When O5STi in Pnma, No. 62 (-0.8% biaxial strain in the (001) plane) is calculated with PBEsol, the lattice parameter a is 11.02 Å, the cell parameter along the b axis is 5.213 Å, the lattice parameter c is 6.639 Å, the volumetric mass density is 2.785 g/cm^3, the mean nearest-neighbor separation is 1.559 Å and the shortest center-to-vertex distance in the S coordination polyhedron is 1.462 Å. Measurements on O5STi (Pnma) find a = 10.953, b = 5.152, c = 6.426 Å (298 K, diffraction, on the paper's own axes). Measurements on unstrained O5STi (orthorhombic, Pmn21) find a density of 2.96 g/cm³.
We ran PBE on CdSeTeZn in R3m, No. 160 (-0.8% biaxial strain in the (0001) plane) and found that its strain energy per atom is 1.149 meV per atom and its mean in-plane stress (negative in compression) is -0.716 GPa.
When sodium bifluoride in R-3m, No. 166 (-2.4% uniaxial strain along [0001]) is calculated with PBEsol (remark: without LO-TO splitting), the highest phonon wavenumber at q = 0 (without LO–TO splitting) is 1877 cm-1. Measurements on unstrained NaHF2 (R-3m) find a highest zone-centre phonon of 1500 cm⁻¹ (A2u, HF2 asymmetric stretch, broad band, vibrational and neutron spectroscopy).
We ran PET-OMat-S+D3(BJ) (machine-learned potential) on Mo3S8W in Imm2, No. 44 and found that its frequency of the lowest Γ-point optical mode (negative values denote imaginary frequencies) is 26.42 cm-1.
When YScInN3 in I4mm is calculated with PBE, the harmonic average of the effective mass of holes over crystal directions is 0.375 m₀.
We ran rVV10 on MnS3Sb in R-3, No. 148 (-0.8% biaxial strain in the (0001) plane) and found that its total magnetic moment per atom is 0.00 μ_B/atom.
When CuGaSn in I4mm, No. 107 is calculated with PET-OMat-S (machine-learned potential) (remark: without LO-TO splitting), the highest phonon wavenumber at q = 0 (without LO–TO splitting) is 135 cm-1.
When Ag2Au3In3Pd4 in P-3m1, No. 164 (at 6 GPa) is calculated with r²SCAN, the V/N is 16.6 Å3/atom.
When CrFePdPt in Pmm2, No. 25 (+3.38% shear strain between [001] and [010]) is calculated with r²SCAN, the total magnetic moment per atom is 0.00 μ_B/atom.
We ran rigid-ion Morse (force field) on Mg2O5Zn3 in I-4m2, No. 119 (+1.5% uniaxial strain along [001], other dimensions held) and found that its strain energy per atom is 1.287 meV per atom and its σ (uniaxial, tension positive) is 2.311 GPa.
When CoGeNiSi in Pmm2, No. 25 (+2.4% uniaxial strain along [001]) is calculated with PBEsol, the DOS within ~0.2 eV of E_F is 0.517 states/eV per atom, the mean carrier speed at the Fermi energy is 3.152 10⁵ m/s, the strain energy per atom is 5.800 meV per atom and the σ (uniaxial, tension positive) is 6.128 GPa.
We ran revPBE on Hf3O8Zr in P-1, No. 2 and found that its computed E_gap is 4.41 eV.
We ran PBE on CoNbRu2 in P4/mmm, No. 123 (remark: without LO-TO splitting) and found that its highest phonon wavenumber at q = 0 (without LO–TO splitting) is 214 cm-1.
We ran r²SCAN on Bi2CoO6Ti in C2/c, No. 15 and found that its computed band gap on the k-point mesh, which may exceed the true gap (0 if below 0.1 eV) is 1.48 eV.
We ran PBE+D3(BJ) on Nb3Se7TeW in P3m1, No. 156 (+1.5% biaxial strain in the (0001) plane) (remark: doubtful) and found that its DOS within ~0.4 eV of E_F is 0.589 states/eV per atom.
We ran PBEsol on niobium pentoxide in Pmmn, No. 59 (-1% biaxial strain in the (010) plane) and found that its lattice parameter a is 3.779 Å, its cell parameter along the b axis is 13.01 Å, its lattice parameter c is 3.904 Å, its volumetric mass density is 4.600 g/cm^3, its mean nearest-neighbor separation is 1.863 Å and its shortest center-to-vertex distance in the O coordination polyhedron is 1.799 Å. Experimentally, unstrained Nb2O5 (phase not stated) has a density of 4.5 g/cm³.
We ran LDA on Mo3S12W in Pm, No. 6 and found that its effective mass of electrons is 2.37 m₀.
We ran r²SCAN on AlBi2O6Ti in Fm-3m, No. 225 and found that its V/N is 11.5 Å3/atom.
When La2O6ZnZr in Fm-3m, No. 225 is calculated with MACE-MPA-0 (machine-learned potential), the frequency of the lowest Γ-point optical mode (negative values denote imaginary frequencies) is -274.4 cm-1.
When Bi2Ni3O8Pt in P-1, No. 2 is calculated with PBE+U, the lattice parameter a is 5.860 Å, the cell parameter along the b axis is 6.170 Å and the lattice parameter c is 6.266 Å.
When L12 PdCu3 in Pm-3m is calculated with r²SCAN+rVV10, the DOS within ~0.2 eV of E_F is 0.347 states/eV per atom.
When CaFeH6Mg in F-43m, No. 216 is calculated with LDA, the V/N is 7.9 Å3/atom.
We ran PBE on Sb4ScY in Amm2, No. 38 (at 1.5 GPa) and found that its longest Sb–neighbour distance in the first coordination sphere is 3.749 Å and its dilatation ΔV/V is -2.458 %.
When NaBiO2 in P63/mmc (on the lattice of AgBiO2) is calculated with HSEsol, the computed minimum direct energy gap is 2.673 eV.